Calculated properties

We ran r2SCAN on a (111)-oriented surface of TaCuGa$_{2}$ (P4/mmm) and found that its electron work function is 4.7 eV. We ran r2SCAN on Hf$_{2}$NiP (P2$_{1}$/m) and found that its V/N is 16 Å^3/atom. We ran r2SCAN on the (001) surface of scheelite-type BaWO4 (I41/a) and found that its surface energy per unit area is 0.4 J m-2. When a substitutional lithium impurity at the germanium site (Li$_{\mathrm{Ge}}$) in Ge$_{2}$As$_{2}$Se$_{5}$ (P-3m1) is calculated with the study of a defect (r²SCAN+rVV10, against HSE06's band edges), the formation energy of the defect with the Fermi level at mid-gap, under growth conditions that favour it is -0.74 eV and the defect formation energy at mid-gap on the lowest-energy site under the most favorable growth conditions is -0.74 eV. When ε-Ag$_{2}$V$_{4}$O$_{11}$ (C2/m) is calculated with r2SCAN, the E$_{f}$(V_O) at the surface is 2.58 eV. We ran r2SCAN on Ba$_{3}$NiO$_{5}$ (I4/mcm) and found that its elongation of the equilibrium crystal habit is 1.24, its flatness of the equilibrium crystal shape is 1, its largest {hkl} Wulff area fraction is 63 %, its Wulff-averaged surface energy is 0.66 J m-2, its formation energy ΔE$_{f}$ for a 5 nm crystallite is -2.149 eV atom⁻¹ and its Wadell sphericity of the Wulff polyhedron is 0.92. When 2H-YCuO$_{2}$ (P6$_{3}$/mmc) is calculated with r2SCAN, the m*$_{DOS}$,e is 1.85 m0, the hole DOS mass is 12.77 m0, the closest approach in energy of the next band to the lowest conduction band in the vicinity of the CBM is 0.48 eV, the electron effective mass in the lightest direction is 0.78 m0, the m*$_{e}$ along the heaviest axis is 0.94 m0 and the absolute CBM offset between spin channels is 0.00 eV. When chalcopyrite CdGeP$_{2}$ (NM calculation) is calculated with r²SCANh, the V/N is 22 Å^3/atom. Experimentally, CdGeP2 (I-42d) has a volume of 22.15 Å³/atom (diffraction). When CaHoCd$_{4}$ (P6/mmm) is calculated with r2SCAN, the V/N is 25 Å^3/atom. We ran the Wannier-Mott model (on r²SCAN's masses and permittivity) on AgInS2 (Pna21) (remark: by the Wannier-Mott model) and found that its calculated electron–hole binding energy counted in the optical gap E$_{opt}$ is 0.03 eV. When the (120) surface of La3Pd5Si (Imma) is calculated with r2SCAN, the electron work function is 3.1 eV. When Bi$_{8}$In$_{3}$Nb$_{4}$AsO$_{28}$ (P2/m) is calculated with HSE06, the formation energy per atom is -1.7 eV atom⁻¹. We ran HSEsol on Be$_{7}$CdSn$_{8}$Sb$_{16}$ (I-4) and found that its formation energy per atom is 0.0 eV atom⁻¹. We ran r²SCAN+rVV10 on a (310)-oriented surface of K$_{2}$Pb$_{2}$O$_{3}$ (I2$_{1}$3) and found that its surface energy per unit area is 0.6 J m-2. When Ag2MgSiS4 (I-42m) is calculated with r²SCAN+U, scaled to measurement, the Mn²⁺ emission energy (r2SCAN+U) is 2.06 eV. We ran the study of a defect (r²SCAN, against HSE06's band edges) on a substitutional nickel impurity at the copper site (Ni$_{\mathrm{Cu}}$) in Cu$_{10}$Hg$_{3}$Zn$_{2}$Sn$_{5}$S$_{20}$ (C2) and found that its formation energy of the defect with the Fermi level at mid-gap, under growth conditions that favour it is 0.80 eV. When a fluorine interstitial defect (F$_{\mathrm{i}}$) in CoP$_{3}$ skutterudite is calculated with r2SCAN, the F binding energy (one added atom) is 2.18 eV, the volume change on inserting one F atom is -1.1 Å3 and the net spin moment change of the simulation cell after inserting one fluorine atom is 0.00 μ_B. When Si$_{53}$Sb (F-43m) is calculated with HSE06, the calculated energy gap is 0.0 eV. We ran r2SCAN on TlLaTe$_{4}$ (P4/nbm) and found that its formation energy per atom is -0.9 eV atom⁻¹. When NaC$_{5}$H$_{2}$O$_{5}$N$_{3}$·2H$_{2}$O (P-1) is calculated with HSE06, the net magnetization is 0.0 μ_B/atom. We ran r²SCAN+rVV10 on Hf5Al3 (P63/mcm) (remark: the magnetic order is undecided) and found that its net magnetization is 0.1 μ_B/atom. We ran r2SCAN on SrLu$_{2}$O$_{4}$ (Pnma) and found that its density is 8.50 g cm⁻³, its energy above the lowest-energy combination of other phases is -27 meV/atom and its cohesive energy of the solid is 6.71 eV atom⁻¹. We ran HSE06 on BaIn2P2 (P21/m) and found that its calculated energy gap is 0.9 eV. When a (010)-oriented surface of Sr$_{2}$FeIrO$_{6}$ (P-1) is calculated with RPBE, the energy of oxygen adsorption with the revised Perdew–Burke–Ernzerhof (RPBE) functional is 1.287 eV.